Simulation summary

compound & space group & functional & mean atomic volume [Å^3/atom] & experiment \\
\hline
In$_{2}$GeSiO$_{7}$ & Cm, #8 & SevenNet-l3i5 (machine-learned potential) & 12.9 & - \\
Cu6CdCl8 & Fm-3m & PET-MAD-S 1.6 (machine-learned potential) & 17.7 & - \\
LiGaSSe & I2$_{1}$2$_{1}$2$_{1}$, #24 & DFT-PBE & 22.4 & - \\
FeO2 & Fd-3m & DFT-PBE & 10.6 & FeO2 (P1): volume = 14.21 Å³/atom (diffraction) \\